DFT results

crystal & symmetry & case & theory & remark & result & expt. \\
\hline
SrAg$_{2}$SnS$_{3}$Se & #1 & - & GGA-PBEsol & - & mean atomic volume 24 Å³/atom & - \\
Au3AsSe3 & R3c & - & SevenNet-l3i5 (machine-learned potential) & - & mean atomic volume 25 Å³/atom & - \\
MoSn$_{2}$S$_{3}$Se$_{3}$ & #146 & - & HSE & - & calculated bandgap energy 0.0 eV & - \\
PbZnSe$_{2}$ & #122 & - & GGA-PBEsol & - & electron effective mass 0.32 m_0 & - \\
MgBe2Zn2S5 & R3m & -2% biaxial strain in the (10-10) plane & GAM & - & harmonic average of the effective mass of holes over crystal directions 0.648 m_0; strain energy 6.967 meV/atom; average in-plane stress (σ$_{xx}$ + σ$_{yy}$)/2 (tensile > 0) -2.925 GPa & - \\
NiCo$_{6}$Ag & #123 & pressurized to 3 GPa & optPBE-vdW & - & net spin moment 1.3 μB/atom & - \\
ordered Nb$_{0.5}$Ta$_{0.5}$ & #65 & - & r²SCAN & - & density of states N(E) averaged over approximately E$_{F}$ ± 0.2 eV 1.359 states/eV per atom; average electron speed at the Fermi level 5.507 10⁵ m/s & - \\
HfNbSnS$_{6}$ & #163 & - & PBEsol+DMFT & - & highest long-lived on-site d-electron moment in the paramagnetic (PM) phase 0.135 μ_B; largest instantaneous d-shell magnetic moment 1.653 μ_B; mass enhancement factor 1.089 & - \\
CaNiO$_{2}$ & #123 & - & r²SCAN & - & ρ$_{calc}$ 4.777 g/cm3; mean nearest-neighbor separation 2.030 Å; lattice parameter a 3.766 Å; c-axis lattice parameter 3.205 Å; average nearest-neighbor distance at the 4-coordinate Ni site 1.883 Å & - \\
Fe6CoSi & P4/mmm & +0.5% biaxial strain in the (110) plane & GGA-PBEsol & - & net spin moment 1.8 μB/atom & - \\
hcp titanium & - & shear strain of +2.25% between the [0001] and [11-20] directions & rSCAN & doubtful: the average over energy may be far from the value at the Fermi level itself, and can even change the other way & density of states N(E) averaged over approximately E$_{F}$ ± 0.2 eV 0.962 states/eV per atom & - \\
NCl & #216 & - & rev-vdW-DF2 & - & enthalpy of formation 2.4 eV atom⁻¹ & - \\
ZrNbAg$_{12}$Sb$_{2}$ & #139 & - & PET-OMat-S (machine-learned potential) & without LO-TO splitting & maximum zone-center phonon frequency (no LO-TO splitting) 166 cm-1 & - \\
C$_{6}$HF$_{5}$O & #9 & under uniaxial strain of -1% in the [100] direction & rVV10 & - & electron effective mass 0.64 m_0 & - \\
Ta$_{2}$PdS$_{6}$ & #12 & +3% biaxial strain in (100), no Poisson relaxation & HSEsol & - & calculated min. direct gap 1.039 eV & - \\
BaCu$_{3}$O$_{4}$ & #65 & - & DFT-LDA & doubtful & largest atomic spin magnetic moment 0.000 μ_B & - \\
CdZn$_{5}$Se$_{2}$Te$_{4}$ & #156 & keeping the MgZn$_{5}$Se$_{2}$Te$_{4}$ lattice & HSE & - & calculated min. direct gap 1.216 eV; harmonic average of the effective mass of holes over crystal directions 0.358 m_0 & - \\
chalcopyrite-type zinc tin phosphide & - & +1% equibiaxial strain in (001) & PBEsol+D3(BJ) & - & calculated bandgap energy 0.9 eV & unstrained ZnSnP2 (chalcopyrite, I-42d): band gap = 1.6 eV (direct, approximate value) \\
Hf$_{3}$Zr$_{3}$PtSb$_{2}$ & #189 & - & mBEEF & doubtful: it includes the strain energy of another functional's geometry & enthalpy of formation -0.8 eV atom⁻¹ & - \\
KNaZn$_{3}$O$_{4}$ & #8 & +2.25% equibiaxial strain in (001) & GGA-PBEsol & - & electron effective mass 0.25 m_0 & - \\
Mg$_{5}$HgS$_{4}$Se$_{2}$ & #156 & -4.5% equibiaxial strain in (11-20) & B1WC & - & calculated bandgap energy 2.1 eV & - \\
V$_{2}$MoO$_{6}$ & #162 & +1.2% equibiaxial strain in (0001) & r²SCAN & - & lattice parameter a 4.920 Å; c-axis lattice parameter 4.384 Å; ρ$_{calc}$ 5.310 g/cm3; mean nearest-neighbor separation 1.964 Å; shortest bond length from Mo to its first coordination sphere 1.974 Å; longest Mo bond length in the first coordination shell 1.974 Å & - \\
HfVS4 & C2/m & - & rev-vdW-DF2 & - & calculated bandgap energy 0.0 eV & - \\
scandium disilicide & #63 & - & r2SCAN+rVV10 & - & calculated bandgap energy 0.0 eV & - \\
Ge$_{3}$Sn$_{2}$S$_{2}$Te$_{3}$ & #160 & - & PET-OMat-S (machine-learned potential) & - & elastic stiffness c44 20.15 GPa; ν$_{VRH}$ 0.284; longitudinal sound speed in the polycrystalline material 3.069 km s⁻¹; transverse acoustic velocity v$_{T}$ in polycrystalline form 1.686 km s⁻¹; Debye temperature Θ$_{D}$ from the average sound velocity 186.1 K & - \\
PbTiAs$_{2}$O$_{8}$ & #12 & +4.5% equibiaxial strain in (010) & r²SCAN & doubtful & harmonic average of the effective mass of holes over crystal directions 2.203 m_0 & - \\
VWNbS$_{6}$ & #8 & - & rev-vdW-DF2 & - & ρ$_{calc}$ 5.366 g/cm3; mean nearest-neighbor separation 2.386 Å; lattice parameter a 16.71 Å; cell parameter along the b axis 3.219 Å; c-axis lattice parameter 6.270 Å; lattice angle β of the conventional cell 107.4 deg & - \\
Pd$_{10}$CdGaAs$_{2}$ & #47 & +0.5% equibiaxial strain in (100) & PET-OMAD-S (machine-learned potential) & - & strain energy 0.455 meV/atom; average in-plane stress (σ$_{xx}$ + σ$_{yy}$)/2 (tensile > 0) 0.915 GPa & - \\
AgH$_{2}$OCl & #51 & -2% equibiaxial strain in (001) & r²SCAN & - & calculated min. direct gap 2.022 eV & - \\
pyrite iridium oxide & - & - & DFT-LDA & - & mean atomic volume 9 Å³/atom & IrO2 (P42/mnm): volume = 10.68 Å³/atom (diffraction) \\
indium bismuthide & #129 & under uniaxial strain of +2% in the [110] direction & r²SCAN & - & mean atomic volume 32 Å³/atom & unstrained InBi (P4/nmm): volume = 29.88 Å³/atom (diffraction) \\
NiCu2 & Cmmm & - & GGA-PBEsol & - & mean atomic volume 11 Å³/atom & - \\